| formula | space group | measured | functional | remark | highest-frequency Γ mode without LO–TO splitting [cm^-1] |
|---|---|---|---|---|---|
| spinel zinc manganese oxide | - | highest zone-centre phonon 679 cm⁻¹ (tetragonal spinel, ceramic, 300 K, micro-Raman scattering) | PET-OMat, harmonic, on a structure that the potential relaxed and DFT didn't | without LO-TO splitting | 627 |
| antimony selenide iodide (SbSeI) | Pnma | SbSeI (Pnma): highest zone-centre phonon 207 cm⁻¹ (film, Raman) | vdW-DF-cx | without LO-TO splitting | 204 |
| FeSb2O4 | P4_2/mbc | highest zone-centre phonon 709 cm⁻¹ (polarised Raman) | DFT (PBE) | without LO-TO splitting | 677 |
| rutile SnO2 | P42/mnm | highest zone-centre phonon 781 cm⁻¹ (Raman) | rev-vdW-DF2 | without LO-TO splitting | 723 |
| copper cobalt tin sulphide (Cu2CoSnS4) | I-42m | - | RPBE | without LO-TO splitting | 301 |
| burnt lime (CaO) | - | highest zone-centre phonon 311 cm⁻¹ | PET-OMAD, harmonic, on a structure that the potential relaxed and DFT didn't | without LO-TO splitting | 270 |
| anatase (titanium(IV) oxide) | - | highest zone-centre phonon 639 cm⁻¹ (anatase, powder, Raman) | revPBE | without LO-TO splitting | 585 |
| scheelite strontium tungsten oxide | I4_1/a | highest zone-centre phonon 921 cm⁻¹ (room-temperature Raman scattering) | HSEsol | without LO-TO splitting | 965 |
| pyrochlore LHO | - | highest zone-centre phonon 755 cm⁻¹ (pyrochlore, powder, highest Raman-active mode, F2g, Raman spectroscopy) | optB86b-vdW | without LO-TO splitting | 751 |
| Nb2CAs MAX phase | P6_3/mmc | - | DFT (r2SCAN) | without LO-TO splitting | 597 |
| chalcopyrite copper thiogallate | - | highest zone-centre phonon 372 cm⁻¹ (chalcopyrite, Raman spectroscopy) | vdW-DF2 | without LO-TO splitting | 306 |
| tausonite (strontium titanium trioxide) | - | highest zone-centre phonon 544 cm⁻¹ (cubic perovskite, single crystal, 300 K, infrared ellipsometry) | vdW-DF3-opt2 | without LO-TO splitting | 533 |